First-principles data

[Boltzmann equation in PET-MAD, on a structure that the potential relaxed and DFT didn't] CuO₄Pd₃ (space group Pmna, no. 53), temperature: 300: mean lattice thermal conductivity at 300 K by the Boltzmann equation in a learned potential = 36.30 W/(m K), lattice thermal conductivity in its best direction at 300 K by the Boltzmann equation in a learned potential = 39.95 W/(m K), lattice thermal conductivity in its worst direction at 300 K by the Boltzmann equation in a learned potential = 30.71 W/(m K), ratio of the best direction's lattice thermal conductivity to the worst's at 300 K by the Boltzmann equation in a learned potential = 1.30, mean lattice thermal conductivity with one isotope of each element at 300 K by the Boltzmann equation in a learned potential = 38.43 W/(m K), mean width of the phonons, as a share of their frequency, at 300 K by the Boltzmann equation in a learned potential = 0.70 %
[Boltzmann equation in PET-MAD, on a structure that the potential relaxed and DFT didn't] CaKO₄V (space group P2₁/c, no. 14), temperature: 300: mean lattice thermal conductivity at 300 K by the Boltzmann equation in a learned potential = 1.00 W/(m K), lattice thermal conductivity in its best direction at 300 K by the Boltzmann equation in a learned potential = 1.29 W/(m K), lattice thermal conductivity in its worst direction at 300 K by the Boltzmann equation in a learned potential = 0.77 W/(m K), ratio of the best direction's lattice thermal conductivity to the worst's at 300 K by the Boltzmann equation in a learned potential = 1.67, mean lattice thermal conductivity with one isotope of each element at 300 K by the Boltzmann equation in a learned potential = 1.00 W/(m K), mean width of the phonons, as a share of their frequency, at 300 K by the Boltzmann equation in a learned potential = 6.14 %
[Boltzmann equation in PET-MAD, on a structure that the potential relaxed and DFT didn't] CdCsSb (space group P4/nmm, no. 129), temperature: 300: mean lattice thermal conductivity at 300 K by the Boltzmann equation in a learned potential = 1.09 W/(m K), lattice thermal conductivity in its best direction at 300 K by the Boltzmann equation in a learned potential = 1.39 W/(m K), lattice thermal conductivity in its worst direction at 300 K by the Boltzmann equation in a learned potential = 0.49 W/(m K), ratio of the best direction's lattice thermal conductivity to the worst's at 300 K by the Boltzmann equation in a learned potential = 2.86, mean lattice thermal conductivity with one isotope of each element at 300 K by the Boltzmann equation in a learned potential = 1.09 W/(m K), mean width of the phonons, as a share of their frequency, at 300 K by the Boltzmann equation in a learned potential = 4.23 %
[Boltzmann equation in PET-MAD, on a structure that the potential relaxed and DFT didn't] AgCu3O2 (space group R-3m), temperature: 300: mean lattice thermal conductivity at 300 K by the Boltzmann equation in a learned potential = 2.83 W/(m K), lattice thermal conductivity in its best direction at 300 K by the Boltzmann equation in a learned potential = 3.38 W/(m K), lattice thermal conductivity in its worst direction at 300 K by the Boltzmann equation in a learned potential = 2.55 W/(m K), ratio of the best direction's lattice thermal conductivity to the worst's at 300 K by the Boltzmann equation in a learned potential = 1.32, mean lattice thermal conductivity with one isotope of each element at 300 K by the Boltzmann equation in a learned potential = 2.84 W/(m K), mean width of the phonons, as a share of their frequency, at 300 K by the Boltzmann equation in a learned potential = 3.13 %
[Boltzmann equation in PET-MAD, on a structure that the potential relaxed and DFT didn't] BO₈SiTaZr (space group I4̄m2, no. 119), temperature: 300: mean lattice thermal conductivity at 300 K by the Boltzmann equation in a learned potential = 13.93 W/(m K), lattice thermal conductivity in its best direction at 300 K by the Boltzmann equation in a learned potential = 16.08 W/(m K), lattice thermal conductivity in its worst direction at 300 K by the Boltzmann equation in a learned potential = 12.85 W/(m K), ratio of the best direction's lattice thermal conductivity to the worst's at 300 K by the Boltzmann equation in a learned potential = 1.25, mean lattice thermal conductivity with one isotope of each element at 300 K by the Boltzmann equation in a learned potential = 14.01 W/(m K), mean width of the phonons, as a share of their frequency, at 300 K by the Boltzmann equation in a learned potential = 1.20 %
[Boltzmann equation in PET-MAD, on a structure that the potential relaxed and DFT didn't] O₃Pb₂Tl₂ (space group P2₁/c, no. 14), temperature: 300: mean lattice thermal conductivity at 300 K by the Boltzmann equation in a learned potential = 0.62 W/(m K), lattice thermal conductivity in its best direction at 300 K by the Boltzmann equation in a learned potential = 0.86 W/(m K), lattice thermal conductivity in its worst direction at 300 K by the Boltzmann equation in a learned potential = 0.39 W/(m K), ratio of the best direction's lattice thermal conductivity to the worst's at 300 K by the Boltzmann equation in a learned potential = 2.21, mean lattice thermal conductivity with one isotope of each element at 300 K by the Boltzmann equation in a learned potential = 0.62 W/(m K), mean width of the phonons, as a share of their frequency, at 300 K by the Boltzmann equation in a learned potential = 7.86 %
[Boltzmann equation in PET-MAD, on a structure that the potential relaxed and DFT didn't] Ga2Se3 (space group C2/m), temperature: 300: mean lattice thermal conductivity at 300 K by the Boltzmann equation in a learned potential = 2.40 W/(m K), lattice thermal conductivity in its best direction at 300 K by the Boltzmann equation in a learned potential = 3.47 W/(m K), lattice thermal conductivity in its worst direction at 300 K by the Boltzmann equation in a learned potential = 0.38 W/(m K), ratio of the best direction's lattice thermal conductivity to the worst's at 300 K by the Boltzmann equation in a learned potential = 9.12, mean lattice thermal conductivity with one isotope of each element at 300 K by the Boltzmann equation in a learned potential = 2.43 W/(m K), mean width of the phonons, as a share of their frequency, at 300 K by the Boltzmann equation in a learned potential = 1.44 %; vs observed: Ga2Se3 (α, F-43m): thermal conductivity 0.51 W/(m K) (300 K)
[Boltzmann equation in PET-MAD, on a structure that the potential relaxed and DFT didn't] ClLiMgS₄Ta₂ (space group P6̄c2, no. 188), temperature: 300: mean lattice thermal conductivity at 300 K by the Boltzmann equation in a learned potential = 3.81 W/(m K), mean lattice thermal conductivity with one isotope of each element at 300 K by the Boltzmann equation in a learned potential = 3.84 W/(m K), mean width of the phonons, as a share of their frequency, at 300 K by the Boltzmann equation in a learned potential = 2.38 %, share of the lattice thermal conductivity that is tunnelling between modes at 300 K by the Boltzmann equation in a learned potential = 7.52 %, share of the heat-carrying phonons' scattering that is by four-phonon collisions at 300 K by the Boltzmann equation in a learned potential = 7.6 %, free path beyond which half of the heat is carried at 300 K by the Boltzmann equation in a learned potential = 28.9 nm
[Boltzmann equation in PET-MAD, on a structure that the potential relaxed and DFT didn't] LiGaO2 (space group R-3m), temperature: 300: mean lattice thermal conductivity at 300 K by the Boltzmann equation in a learned potential = 9.94 W/(m K), lattice thermal conductivity in its best direction at 300 K by the Boltzmann equation in a learned potential = 12.08 W/(m K), lattice thermal conductivity in its worst direction at 300 K by the Boltzmann equation in a learned potential = 5.66 W/(m K), ratio of the best direction's lattice thermal conductivity to the worst's at 300 K by the Boltzmann equation in a learned potential = 2.13, mean lattice thermal conductivity with one isotope of each element at 300 K by the Boltzmann equation in a learned potential = 10.06 W/(m K), mean width of the phonons, as a share of their frequency, at 300 K by the Boltzmann equation in a learned potential = 3.78 %; vs observed: LiGaO2 (Pna21): thermal conductivity 17 W/(m K) (single crystal, 295 K, 3-omega)
[Boltzmann equation in PET-MAD, on a structure that the potential relaxed and DFT didn't] Ag₂MgSe₄Sn (space group I4̄, no. 82), temperature: 300: mean lattice thermal conductivity at 300 K by the Boltzmann equation in a learned potential = 0.53 W/(m K), lattice thermal conductivity in its best direction at 300 K by the Boltzmann equation in a learned potential = 0.56 W/(m K), lattice thermal conductivity in its worst direction at 300 K by the Boltzmann equation in a learned potential = 0.46 W/(m K), ratio of the best direction's lattice thermal conductivity to the worst's at 300 K by the Boltzmann equation in a learned potential = 1.22, mean lattice thermal conductivity with one isotope of each element at 300 K by the Boltzmann equation in a learned potential = 0.54 W/(m K), mean width of the phonons, as a share of their frequency, at 300 K by the Boltzmann equation in a learned potential = 7.42 %
[Boltzmann equation in PET-MAD, on a structure that the potential relaxed and DFT didn't] FKO₁₀V₄ (space group Cmc2₁, no. 36), temperature: 300: mean lattice thermal conductivity at 300 K by the Boltzmann equation in a learned potential = 1.42 W/(m K), lattice thermal conductivity in its best direction at 300 K by the Boltzmann equation in a learned potential = 1.72 W/(m K), lattice thermal conductivity in its worst direction at 300 K by the Boltzmann equation in a learned potential = 0.83 W/(m K), ratio of the best direction's lattice thermal conductivity to the worst's at 300 K by the Boltzmann equation in a learned potential = 2.08, mean lattice thermal conductivity with one isotope of each element at 300 K by the Boltzmann equation in a learned potential = 1.42 W/(m K), mean width of the phonons, as a share of their frequency, at 300 K by the Boltzmann equation in a learned potential = 5.00 %
[Boltzmann equation in PET-MAD, on a structure that the potential relaxed and DFT didn't] AlF₆LiMg (space group P312, no. 149), temperature: 300: mean lattice thermal conductivity at 300 K by the Boltzmann equation in a learned potential = 4.07 W/(m K), lattice thermal conductivity in its best direction at 300 K by the Boltzmann equation in a learned potential = 4.93 W/(m K), lattice thermal conductivity in its worst direction at 300 K by the Boltzmann equation in a learned potential = 2.34 W/(m K), ratio of the best direction's lattice thermal conductivity to the worst's at 300 K by the Boltzmann equation in a learned potential = 2.11, mean lattice thermal conductivity with one isotope of each element at 300 K by the Boltzmann equation in a learned potential = 4.08 W/(m K), mean width of the phonons, as a share of their frequency, at 300 K by the Boltzmann equation in a learned potential = 6.30 %
[Boltzmann equation in PET-MAD, on a structure that the potential relaxed and DFT didn't] BaMgNiO₆Pt (space group C2/m, no. 12), temperature: 300: mean lattice thermal conductivity at 300 K by the Boltzmann equation in a learned potential = 8.08 W/(m K), lattice thermal conductivity in its best direction at 300 K by the Boltzmann equation in a learned potential = 11.15 W/(m K), lattice thermal conductivity in its worst direction at 300 K by the Boltzmann equation in a learned potential = 2.55 W/(m K), ratio of the best direction's lattice thermal conductivity to the worst's at 300 K by the Boltzmann equation in a learned potential = 4.37, mean lattice thermal conductivity with one isotope of each element at 300 K by the Boltzmann equation in a learned potential = 8.36 W/(m K), mean width of the phonons, as a share of their frequency, at 300 K by the Boltzmann equation in a learned potential = 1.06 %
[Boltzmann equation in PET-MAD, on a structure that the potential relaxed and DFT didn't] Bi2TeO6 (space group Pbca), temperature: 300: mean lattice thermal conductivity at 300 K by the Boltzmann equation in a learned potential = 2.98 W/(m K), lattice thermal conductivity in its best direction at 300 K by the Boltzmann equation in a learned potential = 3.94 W/(m K), lattice thermal conductivity in its worst direction at 300 K by the Boltzmann equation in a learned potential = 1.59 W/(m K), ratio of the best direction's lattice thermal conductivity to the worst's at 300 K by the Boltzmann equation in a learned potential = 2.47, mean lattice thermal conductivity with one isotope of each element at 300 K by the Boltzmann equation in a learned potential = 2.98 W/(m K), mean width of the phonons, as a share of their frequency, at 300 K by the Boltzmann equation in a learned potential = 2.66 %
[Boltzmann equation in PET-MAD, on a structure that the potential relaxed and DFT didn't] BeS₂Zn (space group P3m1, no. 156), temperature: 300: mean lattice thermal conductivity at 300 K by the Boltzmann equation in a learned potential = 28.03 W/(m K), lattice thermal conductivity in its best direction at 300 K by the Boltzmann equation in a learned potential = 30.25 W/(m K), lattice thermal conductivity in its worst direction at 300 K by the Boltzmann equation in a learned potential = 23.59 W/(m K), ratio of the best direction's lattice thermal conductivity to the worst's at 300 K by the Boltzmann equation in a learned potential = 1.28, mean lattice thermal conductivity with one isotope of each element at 300 K by the Boltzmann equation in a learned potential = 30.22 W/(m K), mean width of the phonons, as a share of their frequency, at 300 K by the Boltzmann equation in a learned potential = 0.70 %
[Boltzmann equation in PET-OMat, on a structure that the potential relaxed and DFT didn't] LiNi3O6 (space group C2/m), temperature: 300: mean lattice thermal conductivity at 300 K by the Boltzmann equation in a learned potential = 7.59 W/(m K), lattice thermal conductivity in its best direction at 300 K by the Boltzmann equation in a learned potential = 11.03 W/(m K), lattice thermal conductivity in its worst direction at 300 K by the Boltzmann equation in a learned potential = 1.08 W/(m K), ratio of the best direction's lattice thermal conductivity to the worst's at 300 K by the Boltzmann equation in a learned potential = 10.22, mean lattice thermal conductivity with one isotope of each element at 300 K by the Boltzmann equation in a learned potential = 7.76 W/(m K), mean width of the phonons, as a share of their frequency, at 300 K by the Boltzmann equation in a learned potential = 6.12 %